Computed values

Rh<sub>2</sub>PdPt<sub>3</sub> (P4/mmm)
functional: r2SCAN
atomic volume: 14.8 Å³/atom

Cs2Np2O7 (C2/m)
functional: r2SCAN+U
atomic volume: 19.4 Å³/atom

Zr<sub>3</sub>Ni<sub>6</sub>As<sub>5</sub> (Pmmn)
functional: r2SCAN
atomic volume: 14.5 Å³/atom

SmTiGe (I4/mmm)
functional: r2SCAN
atomic volume: 22.1 Å³/atom
observed: volume = 21.49 Å³/atom (diffraction)

BaCu<sub>4</sub>P<sub>10</sub> (R3m)
functional: r2SCAN
atomic volume: 19.1 Å³/atom

La<sub>2</sub>PtAu (P2<sub>1</sub>/m)
functional: r2SCAN
atomic volume: 26.5 Å³/atom

Ti3V2As3 (P63/mcm)
functional: r2SCAN
atomic volume: 14.9 Å³/atom

Tl<sub>4</sub>OIF (P2<sub>1</sub>/m)
functional: r2SCAN+rVV10
atomic volume: 29.0 Å³/atom